Calculated properties

With r2SCAN, we obtain for LiCuO (space group I4/mmm) an atomic volume of 11.2 Å³ per atom. Experimentally, LiCuO (I4/mmm) has a volume of 11.50 Å³/atom (diffraction).
With r²SCAN+U, we obtain for BaFe₂O₆ (space group P-31m) a net spin moment of 0.00 μ_B/atom.
Calculations on Cu₃InSnSe₅ (space group P1) with r²SCAN+rVV10 yield an atomic volume of 23.5 Å³ per atom.
With r²SCAN+rVV10, we obtain for CsNa2TaS4 (space group Ama2) a crystal density of 2.97 g/cm³, a signed distance to the hull of all other phases (positive above) of 87 meV/atom and a cohesive energy of the solid of 4.28 eV atom⁻¹.
Calculations on lithium metaborate (space group P2₁/c) with r2SCAN yield an atomic volume of 9.2 Å³ per atom. Experimentally, it has a volume of 9.26 Å³/atom (diffraction).
Calculations on Zn₂AsI (space group I-42d) with r²SCAN with spin-orbit coupling yield a valley splitting at the valence band maximum (r2SCAN) of 0.000 meV.
With HSEsol, we obtain for BaCu₂ZrSe₄ (space group Pma2) a computed E_gap of 1.98 eV.
Calculations on Ba₂YMoO₆ (space group C2/m) with r²SCAN+U yield a crystal density of 6.19 g/cm³ and a signed distance to the hull of all other phases (positive above) of -33 meV/atom.
Calculations on TiNiAs (space group P-62m) (no spin) with r2SCAN yield an atomic volume of 13.7 Å³ per atom.
With r²SCAN+rVV10, we obtain for LiPbBr₃ (space group R-3) a crystal density of 5.09 g/cm³, a signed distance to the hull of all other phases (positive above) of 48 meV/atom and a cohesive energy of the solid of 3.11 eV atom⁻¹.
Calculations on Ti₂NbNi₉ (space group R-3m) with r2SCAN yield a net spin moment of 0.00 μ_B/atom.
With r2SCAN, we obtain for LiReSn₄ (space group I4/mcm) an atomic volume of 21.3 Å³ per atom.
Calculations on alpha-PtO2 (space group P-3m1) with vdW-DF3-opt2 yield an atomic volume of 11.7 Å³ per atom.
With PBE, we obtain for PtAlO₂ (space group R-3m) an atomic volume of 10.7 Å³ per atom.
Calculations on chalcopyrite zinc silicon phosphide with r2SCAN yield an electronic dielectric permittivity εel (r2SCAN meta-GGA) of 9.49. In the lab, it shows an electronic permittivity of 9.68 (along c, 300 K, infrared reflectivity).
Calculations on AuTe₂Br (space group Cmcm) with HSE06 yield a computed smallest valence-to-conduction band separation at the same k-point of 1.00 eV.
With r2SCAN, we obtain for LiLaS₂ (space group P3m1) an atomic volume of 25.6 Å³ per atom.
Calculations on beta-diplatinum silicide with r2SCAN yield a shear modulus G of 30 GPa and a tensile modulus of 87 GPa.
With r2SCAN, we obtain for beryllium nitride (space group R-3m) a net spin moment of 0.00 μ_B/atom.
Calculations on ScMoN₃ (space group Pnma) with r2SCAN yield a shear modulus G of 141 GPa and a tensile modulus of 357 GPa.
With HSE06, we obtain for Cs₂NiSb₂ (space group Ibam) a computed E_gap of 0.00 eV.
With r²SCAN+rVV10, we obtain for RbSrCl₃ (space group Pnma) a crystal density of 3.09 g/cm³, a signed distance to the hull of all other phases (positive above) of 15 meV/atom and a cohesive energy of the solid of 4.02 eV atom⁻¹.
Calculations on Ta₉S (space group P4/nmm) with r²SCAN+rVV10 yield a crystal density of 15.65 g/cm³, a signed distance to the hull of all other phases (positive above) of 21 meV/atom, a cohesive energy of the solid of 8.03 eV atom⁻¹ and a D(EF) of 0.97 per eV per atom.
Calculations on Na₅Au₃ (space group I4/mcm) with r2SCAN yield a formation energy of -0.28 eV atom⁻¹.
Calculations on K5Te3 (space group I4/m) with r²SCAN+rVV10 yield a K0 of 18 GPa.
With r²SCAN+rVV10, we obtain for BaF₂·H₂O (space group Imm2) a formation energy of -2.60 eV atom⁻¹.
Calculations on Mn₄Pt₃ThO₁₂ (space group Im-3) with r2SCAN yield a net spin moment of 0.70 μ_B/atom.
With r²SCAN+rVV10, we obtain for CuMo₂Cl₇ (space group P2₁/m) a maximum on-site magnetic moment of 1.73 Bohr magnetons and a saturation magnetisation μ_0M_s of 0.00 T.
Calculations on Zr₅Nb (space group P-62m) with r2SCAN yield an atomic volume of 22.5 Å³ per atom.
With HSEsol, we obtain for Ca₃BiO₃Br₃ (space group R3m) a computed E_gap of 5.03 eV.
Calculations on Rh₂CuBe₃ (space group P-3m1) with r2SCAN yield a formation energy of -0.57 eV atom⁻¹.
With PBE, we obtain for InHfTaO6 (space group P-1) a crystal density of 8.33 g/cm³, a signed distance to the hull of all other phases (positive above) of 31 meV/atom and a cohesive energy of the solid of 6.64 eV atom⁻¹.